First-principles data

Task: estimate the DFT (PBEsol) result for a Cd substitutional on In in ZrNi4In (F-43m, no. 216) (substituted fraction x = 1/4).
Answer: substitution energy E_sub 0.15 eV

Experiment gives Ba2CoB2O6 (C2/m) a = 11.978, b = 5.326, c = 10.322 Å (single crystal, 296 K, single-crystal X-ray diffraction, on the paper's own axes).
Task: estimate the HSE06 hybrid DFT result for Ba2CoB2O6 (C2/m, no. 12) (remark: not the ground state).
Answer: lattice parameter a 9.475 angstrom, unit-cell parameter b 5.250 angstrom, lattice constant c 6.328 angstrom, mass per unit volume 5.372 g/cm^3, mean nearest-neighbour distance 1.689 angstrom and angle β between the conventional lattice vectors a and c 117.6 °

Q: What does SCAN+rVV10 give for Hf2Zr7 (P-62m, no. 189)?
A: The average DOS within approximately ±0.2 eV of the Fermi level is 1.063 states/eV per atom.

Q: What does DFT-LDA give for Hg2Cd3S3Te2 (Cm, no. 8)?
A: The calculated VBM–CBM gap is 0.00 eV.

Q: What does r²SCAN-L give for a neutral Ir vacancy in IrCu2Al9 (P4/mmm) (48-atom cell)?
A: The average DOS within approximately ±0.4 eV of the Fermi level is 0.347 states/eV per atom.

Task: estimate the DFT-LDA result for a Ge substitutional on As (site 2 of 3) in In6As5Sb (P-1, no. 2) (substituted fraction x = 1/10) (remark: doubtful: it includes the strain energy of another functional's geometry).
Answer: substitution energy E_sub 0.70 eV

Q: What does HSE06 hybrid DFT give for YRhBi2 (P4/nmm, no. 129) (remark: doubtful: it includes the strain energy of another functional's geometry)?
A: The ΔE_f is -0.72 eV/atom.

Task: estimate the r2SCAN meta-GGA result for Ta3W2Ru (P4/mmm).
Answer: average DOS within approximately ±0.2 eV of the Fermi level 0.485 states/eV per atom

Task: estimate the DFT (PBEsol) result for Mg4Se3S (Pm-3m).
Answer: average high-frequency dielectric constant 6.319, n_avg (long-wavelength limit, mean over directions) 2.514 and optical birefringence (extraordinary minus ordinary) 0.000

Task: estimate the B1WC result for Zn4HgSeTe4 (P1, no. 1) (remark: doubtful: it includes the strain energy of another functional's geometry).
Answer: ΔE_mix vs. I-4 Zn5SeTe4 and I-4 Hg5SeTe4 3.935 meV atom⁻¹

Q: What does DFT (PBEsol) give for S substituting for I in a sheet of CdI2 (1 in 24)?
A: The VBM depth below vacuum is 6.25 eV.

Task: estimate the HSE06 hybrid DFT result for neutral antisite P on the Al sublattice (site 5 of 6) in GaAl6PAs6 (R3m, no. 160) (cell size N_atoms = 42).
Answer: calculated largest spacing between adjacent energy levels near the Fermi level 0.841 eV and calculated E_LUMO − E_HOMO 0.528 eV